rSCAN run on MoSnO4 (space group #31) finished: magnetic moment per atom = 0.33 μ_B/atom
LDA run on NiAs-type chromium antimonide finished: magnetic moment per atom = 1.28 μ_B/atom
PBE run on Mn5B2P (space group I4/mcm) finished: magnetic moment per atom = 1.01 μ_B/atom [experimental value: saturation moment per atom = 0.6675 μB (polycrystal, 5 K, SQUID magnetometry)]
vdW-DF-cx run on magnetite (iron(II,III) oxide) (space group #227) (remark: not the ground state) finished: magnetic moment per atom = 1.85 μ_B/atom [experimental value: saturation moment per atom = 0.571 μB (cubic)]